Computed values

Ga3Al2P4Sb (space group Imm2) by PET-OMat-S (machine-learned potential) -> incompressibility 69 GPa
TiTa2Nb2 (space group C2/m) by DFT-PBEsol -> incompressibility 176 GPa
Zr3NbTe8 (space group R-3m) by rVV10 -> incompressibility 29 GPa
Au3TaSeS3 (space group R3m) by DFT-PBEsol -> incompressibility 40 GPa
Fe5Pt4Pd (space group P2/m) by DFT-r2SCAN -> incompressibility 208 GPa
SnTiO3 (space group P21/m) by DFT-PBEsol -> incompressibility 44 GPa [experiment: SnTiO3 (R-3): bulk modulus = 23 GPa (synchrotron powder diffraction in a diamond anvil cell to 19 GPa)]
VMnFeAl (space group F-43m) by PET-OMat-S (machine-learned potential) -> incompressibility 185 GPa
Ba2ZnNAs (space group P21/m) by DFT-PBEsol -> incompressibility 47 GPa